{"compound": "rhombohedral aluminium carbide", "system": "aluminum-site tungsten (4-fold site), site fraction 1/28", "method": "hybrid DFT (HSE06)", "calculated widest gap near the Fermi level [eV]": 1.143, "calculated gap between filled and empty levels [eV]": 0.000, "net spin moment of the cell [μB]": 1, "largest spin moment on one atom [μB]": 0.862, "measured": "undoped Al4C3 (R-3m): band gap = 2.3 eV (single crystal, optical absorption)"}
{"compound": "Ge8 Si7 Sn1", "space_group": "P3m1, trigonal", "method": "PBE0", "calculated widest gap near the Fermi level [eV]": 1.412, "calculated gap between filled and empty levels [eV]": 1.412}
{"compound": "Nb2 S6 Se4 Sn3", "space_group": "P1, triclinic", "method": "B3LYP", "calculated widest gap near the Fermi level [eV]": 0.808, "calculated gap between filled and empty levels [eV]": 0.808}
{"compound": "AgCuS", "space_group": "Cmcm", "system": "Se substituting for S, 1 in 8", "method": "M05-2X", "calculated widest gap near the Fermi level [eV]": 3.725, "calculated gap between filled and empty levels [eV]": 3.725, "measured": "undoped AgCuS (room-temperature orthorhombic (beta), Cmc21): band gap = 1.25 eV (powder, 300 K, diffuse reflectance)"}
{"compound": "lead iron tantalate", "space_group": "Amm2, orthorhombic", "method": "r²SCAN+rVV10", "remark": "not the ground state", "calculated widest gap near the Fermi level [eV]": 0.262, "calculated gap between filled and empty levels [eV]": 0.262}
{"compound": "Ga8N7P", "space_group": "Cm", "system": "neutral N vacancy (site 4 of 5), 32-atom cell", "method": "DFT-PBEsol", "calculated widest gap near the Fermi level [eV]": 0.660, "calculated gap between filled and empty levels [eV]": 0.000}
{"compound": "IrN2", "space_group": "P21/c", "system": "O substituting for N (site 2 of 2), 1 in 24", "method": "hybrid DFT (HSE06)", "calculated widest gap near the Fermi level [eV]": 0.862, "calculated gap between filled and empty levels [eV]": 0.000}
{"compound": "tetragonal AIS", "system": "indium-site thallium, site fraction 1/8", "method": "hybrid DFT (HSE06)", "calculated widest gap near the Fermi level [eV]": 1.270, "calculated gap between filled and empty levels [eV]": 1.270, "measured": "undoped AgInS2 (chalcopyrite, I-42d): band gap = 1.9 eV (direct, at unspecified low temperature, electroreflectance)"}